formula; space group; system; measured; functional; remark; result
V2MgO6; C2/m; -; -; PBEsol; -; hole mass (harmonic mean over directions) 3.413 m_e
Ni2CoFe; R-3m; -; -; EAM (force field); without LO-TO splitting; highest zone-center phonon 308 cm⁻¹
ZrSSe; -; sheet; -; PBEsol; -; ionization energy 5.83 eV
zinc-blende CdTe; F-43m; -2.4% biaxial strain in the (001) plane; unstrained CdTe (F-43m): volume = 34.01 Å³/atom (diffraction); PBE; -; volume 35.6 Å³ per atom
TiZrHf2Si4; Pm; (010)-plane biaxial strain: -1.6%; -; PET-OMAD-S (machine-learned potential); -; volume 16.1 Å³ per atom
ZrS2; -; two-dimensional crystal; -; LAK; -; ionization energy 7.02 eV
InAg2Sb; I4/mmm; P = 4 GPa; -; r2SCAN; -; volume 20.6 Å³ per atom
SnGe; P63/mmc; -; -; GFN1-xTB (tight binding); doubtful: it relaxed to a cell whose proportions differ from the given one's by over 8%; volume 21.3 Å³ per atom
MoNi2; P63/mmc; -; -; PBE; -; density of states within about 0.4 eV of the Fermi level 1.456 states/eV per atom
VBiTe3; -; two-dimensional crystal; -; LDA; doubtful; work function 4.19 eV
TiBa2O4; I4/mmm; -; TiBa2O4 (P21/c): volume = 17.61 Å³/atom (diffraction); LDA; -; volume 14.5 Å³ per atom
MoZrSiGe; Pmmm; -; -; r2SCAN; -; "density of states within about 0.2 eV of the Fermi level 0.516 states/eV per atom; mean Fermi velocity 5.867 10⁵ m/s"
NbAlCd2S6; R3; (11-20)-plane biaxial strain: -0.75%; -; MACE-MPA-0 (machine-learned potential); -; volume 21.1 Å³ per atom
TlCu2Te2; I4/mmm; -; -; PBEsol; -; density of states within about 0.2 eV of the Fermi level 0.346 states/eV per atom
Cd3AsP; Cmme; -; -; PET-MAD-S 1.6 (machine-learned potential); without LO-TO splitting; highest zone-center phonon 260 cm⁻¹
MgCdTe2; P-4m2; -0.8% uniaxial strain along [001]; -; PBE; -; lowest optical phonon at the zone centre (negative if imaginary) 43.88 cm⁻¹